Simulation summary

| crystal | symmetry | case | method | remark | result | observed |
|---|---|---|---|---|---|---|
| half-Heusler LuNiSb | F4̄3m | - | MACE-MPA-0 (machine-learned potential) | - | V/N 20 Å³ per atom | volume = 20.04 Å³/atom (diffraction) |
| PdSn | Pnma | (001) surface, 12.6 Å film | r2SCAN+SOC | doubtful: it includes the strain energy of another functional's geometry | surface energy 1.1 J/m^2 | - |
| SnGeS4 | P3m1 | - | PET-OMat-S+D3(BJ) (machine-learned potential) | - | bulk elastic modulus 37 GPa | - |
| rhombohedral SnBiSbTe₄ | R3m | nanosheet, 1 monolayer | PET-OMat-S (machine-learned potential) | doubtful: it includes the strain energy of another functional's geometry | formation energy per atom -0.2 eV/atom | - |
| monoclinic MgZnSi₂N₄ | Pc | V(Mg) (q = 0) defect, 32-site supercell, all Δμ = 0 relative to the elemental phases | DFT (LDA) | doubtful: it includes the strain energy of another functional's geometry | ΔE_f 7.0 eV | - |
| triclinic B₃C₆P₂N | P1 | - | DFT-PBEsol | - | V/N 7 Å³ per atom | - |
| tetragonal Sr₂ZrTiO₆ | I4/m | Y(Zr) defect, 1 out of 4 | SevenNet-l3i5 (machine-learned potential) | - | substitutional energy 1.9 eV | - |
| orthorhombic Ni₆CuIn₃Au₂ | Pmm2 | - | PET-OMat-S (machine-learned potential) | - | polycrystalline shear modulus in the Voigt-Reuss-Hill approximation 39.81 GPa; isotropic Young's modulus in the Voigt–Reuss–Hill (VRH) scheme 107.3 GPa; highest Γ-point phonon frequency of the simulation cell 259.1 cm⁻¹; ν_VRH 0.348; longitudinal sound velocity v_l (polycrystalline) 4.192 km s⁻¹; isotropic aggregate V_S 2.023 km s⁻¹ | - |
| cubic Ga₄As₃P | P4̄3m | As(P) (q = 0) defect, supercell size: 32 atoms | HSE06@PBE | - | theoretical largest energy gap near the Fermi level 1.191 eV; theoretical energy of the lowest unoccupied state relative to the highest occupied state 1.191 eV | Ga4As3P (alloy, F-43m): band gap = 1.72 eV (film, photoluminescence) |
| trigonal HfSSe | P3m1 | - | DFT-PBE | doubtful: it includes the strain energy of another functional's geometry | formation energy per atom -1.5 eV/atom | - |
| tetragonal hafnium oxide (HfO₂) | P4₂/nmc | V(O) (q = 0) defect, biaxial ε_∥ = -3% on (001), 24 atoms/cell | DFT-PBEsol | - | maximum atomic displacement in the host lattice 0.084 Å | - |
| zinc-blende CdS | F-43m | (110) surface, 6.2 Å film | PBE+D3 | - | valence band maximum below the vacuum level 5.7 eV | CdS (phase not stated): ionisation energy = 6.7 eV (single crystal, (110) face, 1x1 surface) |
| orthorhombic Ru₂PAs | Pmn2₁ | - | DFT-PBEsol | - | lattice parameter a 3.204 Å; lattice constant b 5.618 Å; lattice parameter c 6.243 Å; density 9.103 g/cm3; average nearest-neighbour interatomic distance 2.406 Å; closest atom–atom distance 2.377 Å | - |
| hexagonal Nb₄C₂PS | P6̄m2 | - | DFT-PBE | - | lattice parameter a 3.303 Å; lattice parameter c 11.64 Å; density 6.928 g/cm3; average nearest-neighbour interatomic distance 2.312 Å; closest atom–atom distance 2.203 Å | - |
| SnGe₃C₄ | - | nanosheet | SevenNet-0 (machine-learned potential) | doubtful: the cell and its end members may not have kept one structure | mixing enthalpy ΔH_mix with respect to GeC and SnC in the same 2D structure 14.59 meV per atom | - |
| tetragonal Cu₂Al₃ | I4/mmm | (101)-oriented surface, film 5.4 angstroms in thickness | DFT-PBEsol | - | work function 4.4 eV | - |
| cubic PtAg₃ | Pm3̄m | (111)-oriented surface, film 6.9 angstroms in thickness | DFT-PBEsol | - | surface energy 1.2 J/m^2 | - |
| Sn2Si5Ge7 | Cm | - | DFT-r2SCAN | - | theoretical energy of the lowest unoccupied state relative to the highest occupied state 0.114 eV | - |
| trigonal BaGa₃Sn₂ | P3̄m1 | - | DFT-r2SCAN | - | formation energy per atom -0.3 eV/atom | - |
| CuSe | F-43m | (110) surface, 5.7 Å film | DFT-PBEsol | - | density of states within about 0.2 eV of the Fermi energy 1.252 states/eV per atom | - |
| rhombohedral NaLiNb₂O₆ | R3 | - | DFT-PBE | doubtful: it includes the strain energy of another functional's geometry | formation energy per atom -2.5 eV/atom | - |
| triclinic YLaSiGeO₇ | P1 | - | DFT-r2SCAN | - | formation energy per atom -3.1 eV/atom | - |
| SiH | P-3m1 | sheet, 1 layer | DFT (LDA) | - | valence band maximum below the vacuum level 5.2 eV | - |
| LiMgPtSn | F-43m | - | DFT-r2SCAN | - | density of states within about 0.4 eV of the Fermi energy 0.245 states/eV per atom | - |